Computed values

According to MACE-MPA-0 (machine-learned potential), ordered Sr0.5Ba0.5O2 [C2/m, monoclinic] has a K0 of 81 GPa.
At the CHGNet 0.3.0 (machine-learned potential) level, gold indium sulfide (AuInS2) [P42/m, tetragonal] (+1% biaxial strain in the (001) plane) shows a volume per atom of 30.9 Å^3/atom.
At the r²SCAN level, cesium cerium iodide (Cs2CeI6) [Fm-3m, cubic] (remark: doubtful) shows a hole eff. mass (directional harmonic avg.) of 1.008 m₀.
At the TASK level, sodium lithium zinc sulfide (NaLiZnS2) [P3m1, trigonal] (on the lattice of NaLiZnSe2) shows a calculated band-gap energy of 3.19 eV. As measured, unstrained NaLiZnS2 (alloy, P-3m1) has a band gap of 3.41 eV (UV-Vis transmission).
According to GGA-PBEsol, Cd2ZnSe2Te [I-4m2, tetragonal] has a formation enthalpy of -0.50 eV atom⁻¹.
At the DFT-LDA level, Ruddlesden–Popper Sr3V2O7 [I4/mmm] (at 4.5 GPa) shows a calculated band-gap energy of 0.00 eV.
At the r²SCAN level, lutetium oxide (Lu3O) [P63/mcm, hexagonal] (remark: without LO-TO splitting) shows a highest optical phonon frequency at Γ of 472 1/cm.
At the r2SCAN+D3(BJ)+SOC level, delafossite CuInO2 [R-3m, rhombohedral] (+3% shear strain between [1-100] and [11-20]) shows a calculated lowest direct band-gap energy E_dir of 1.150 eV.
At the SevenNet-l3i5+D3(BJ) (machine-learned potential) level, lutetium niobium oxide (LuNbO4) [I41/amd, tetragonal] shows a volume per atom of 14.0 Å^3/atom.
According to MACE-MPA-0 (machine-learned potential), TiNbV2Pd12 [I4/mmm] (remark: without LO-TO splitting) has a highest optical phonon frequency at Γ of 230 1/cm.
At the HSE level, TmCd3 [Pm-3m] shows a magnetic moment per atom of 0.28 μB per atom.
At the GGA-PBEsol level, Ti3MoSi4 [Pmmm] shows a volume per atom of 14.1 Å^3/atom.
According to r²SCAN, barium strontium titanium oxide (Ba2SrTi3O9) [Cm, monoclinic] (+3% shear strain between [001] and [100]) has an E_strain of 2.963 meV atom⁻¹ and a shear stress of 2.975 GPa.
According to r²SCAN, Sr2Nb2O7 [Cmc21] (-2.4% uniaxial strain along [001], other dimensions held) has an electron band mass of 0.97 m₀.
According to r2SCAN+D3(BJ), PtN2O2 [R-3m] (+2.4% uniaxial strain along [1-100], other dimensions held) has a median optical transition energy of 5.107 eV, an E_strain of 4.415 meV atom⁻¹ and a longitudinal stress in uniaxial tension (+) or compression (−) of 5.022 GPa.
At the DFT-LDA level, PICl6 [P-421m, tetragonal] shows a calculated band-gap energy of 2.02 eV.
According to PET-MAD-S 1.6 (machine-learned potential), the Ta-Ga compound Ta5Ga3 [I4/mcm, tetragonal] (+0.8% biaxial strain in the (110) plane) has a volume per atom of 16.8 Å^3/atom.
At the GGA-PBEsol level, La [Im-3m] (remark: doubtful: the cell is unstable against strain in DFT) shows a C11 of -14.79 GPa, a C12 of 50.59 GPa and a C44 of 5.25 GPa. In the lab, La (Im-3m) shows a C44 of 10 GPa (bcc, bcc phase, stabilised by temperature).
At the HSE level, rubidium calcium mercury fluoride (Rb2CaHgF6) [Fm-3m, cubic] shows a calculated band-gap energy of 5.26 eV.
At the r2SCAN+D3(BJ) level, Ag2SnCl6 [R-3] (-2% biaxial strain in the (0001) plane) shows an E_strain of 4.426 meV atom⁻¹ and a ⟨σ∥⟩ (tension positive) of -1.365 GPa.
At the WC level, B2 GeTe shows an electronic density of states near the Fermi level (within about 0.2 eV) of 0.626 states/eV per atom and an average Fermi velocity of 9.896 10⁵ m/s.
At the HSE level, the W-Cr compound WCr10 [C2/m, monoclinic] (-0.5% biaxial strain in the (010) plane) shows a volume per atom of 11.5 Å^3/atom.
At the GGA-PBEsol level, Ba2FePbF6 [P4/mmm] shows a formation enthalpy of -2.25 eV atom⁻¹.
According to DFT-LDA, CsPbBr3 [I4/mcm] has an energy difference ΔE with respect to the Pm-3m phase of -23.11 meV atom⁻¹.
According to PET-MAD-S 1.6 (machine-learned potential), the Ta-W compound Ta2W5 [R-3m, rhombohedral] has a polycrystalline shear modulus in the Voigt-Reuss-Hill approximation of 99.89 GPa, a Hill Young's modulus EH of 257.7 GPa, a C11 of 340.5 GPa, a C12 of 138.8 GPa, a C13 of 135.8 GPa and a C33 of 339.7 GPa.
According to GGA-PBEsol, the Ru-Co-Pt-Cu compound Ru2CoPt4Cu [P4/mmm, tetragonal] (-0.5% biaxial strain in the (001) plane) has a (001) out-of-plane strain of 0.544 %.
According to r²SCAN, monoclinic Ba2BiTaO6 has an electron band mass of 0.50 m₀.
At the SevenNet-0 (machine-learned potential) level, Ag [Fm-3m] (+0.75% biaxial strain in the (110) plane) shows a volume per atom of 18.2 Å^3/atom. Experimentally, unstrained Ag (Fm-3m) has a volume of 17.06 Å³/atom (diffraction).
At the rVV10 level, Ge3Bi2Te6 [R3m, rhombohedral] (-0.75% uniaxial strain along [11-20]) shows a volume per atom of 32.3 Å^3/atom. Experimentally, unstrained Ge3Bi2Te6 (R3m) has a volume of 28.37 Å³/atom (diffraction).
At the PET-OMat-S+D3(BJ) (machine-learned potential) level, BaBF5 [Pmn21, orthorhombic] (+1.5% biaxial strain in the (001) plane) shows an E_strain of 1.601 meV atom⁻¹ and a ⟨σ∥⟩ (tension positive) of 1.191 GPa.
According to r2SCAN+rVV10, Sc3RhGaAl2SnGe [Imm2, orthorhombic] has an electronic density of states near the Fermi level (within about 0.4 eV) of 0.331 states/eV per atom.
According to EAM (force field), the Ta-W-Cu compound TaW2Cu [Fm-3m, cubic] has a polycrystalline shear modulus in the Voigt-Reuss-Hill approximation of 100.8 GPa, a Hill Young's modulus EH of 263.6 GPa, a C11 of 335.2 GPa, a C12 of 173.9 GPa, a C44 of 117.1 GPa and a ν (Hill average) of 0.307.